Computed values

Formula & Symmetry & System & Functional & Remark & Result & lab value \\
\hline
C2H10N2S5 & P21212 & - & vdW-DF2 & doubtful: it includes the strain energy of another functional's geometry & formation energy -0.15 eV per atom & - \\
NbIrSi & F-43m & - & DFT-r2SCAN & - & Poisson's ratio (Hill average) 0.314; longitudinal speed of sound in a polycrystal 5.823 km/s; transverse speed of sound in a polycrystal 3.030 km/s; elastic Debye temperature 390.5 K & - \\
LaCoSb2 & P4/nmm & - & WC & - & magnetic moment 0.21 μB per atom & - \\
Cd$_6$BeSe$_7$ & R3, no. 146 & - & DFT-HSE06 & - & computed smallest direct gap 1.802 eV; hole mass (harmonic mean over directions) 0.297 m_e & - \\
Sr2FeTaO6 & P4/mmm & - & DFT (LDA) & doubtful: it includes the strain energy of another functional's geometry & formation energy -3.09 eV per atom & - \\
Sn$_4$CuPd$_5$ & P4/mmm, no. 123 & - & PET-OMat-S (machine-learned potential) & - & formation energy -0.34 eV per atom & - \\
monoclinic CoGe & C2/m, no. 12 & - & DFT-HSE06 & - & computed band gap 0.00 eV & CoGe (P213): band gap 0 eV (metallic, no gap) \\
Ge$_4$RuCo$_4$Ni & P4/mmm, no. 123 & - & PET-OMat-S (machine-learned potential) & - & bulk modulus 164 GPa & - \\
Ga$_4$Pb$_4$GeS$_{12}$ & P$\bar{4}$2$_1$c, no. 114 & under biaxial strain of +3.6% in the (001) plane, other dimensions fixed & DFT-HSE06 & - & computed band gap 3.37 eV & unstrained Ga4Pb4GeS12 (tetragonal, P-421c): band gap 2.35 eV (approximate) \\
NbTaCs$_6$Te$_8$ & P$\bar{4}$3m, no. 215 & - & DFT-r2SCAN & - & density 4.408 g/cm³; mean distance to the nearest neighbour 3.055 Å; lattice constant a 9.237 Å; mean distance from the Te site to its first shell of neighbours 2.626 Å & - \\
Tl$_3$Pd$_2$Y & P6/mmm, no. 191 & - & DFT-PBEsol & without LO-TO splitting & highest zone-center phonon 190 cm⁻¹ & - \\
Co2PtNi2Al5 & P4/mmm & - & MACE-MPA-0 (machine-learned potential) & - & volume 12.3 Å³ per atom & - \\
BeMnSeTe & P3m1, no. 156 & - & MACE-MPA-0 (machine-learned potential) & - & formation energy -0.32 eV per atom & - \\
AlCo$_7$ & Fm$\bar{3}$m, no. 225 & - & DFT-r2SCAN & - & density of states within about 0.2 eV of the Fermi level 0.646 states/eV per atom; spin polarisation near the Fermi level -56.39 %; largest spin moment on one atom 1.895 μB & - \\
Al$_4$NiCoIr$_2$ & P4/mmm, no. 123 & - & DFT-PBEsol & - & volume 12.5 Å³ per atom & - \\
Pb$_2$Na$_2$KCl$_8$ & P$\bar{1}$, no. 2 & - & DFT-r2SCAN & - & formation energy -1.55 eV per atom & - \\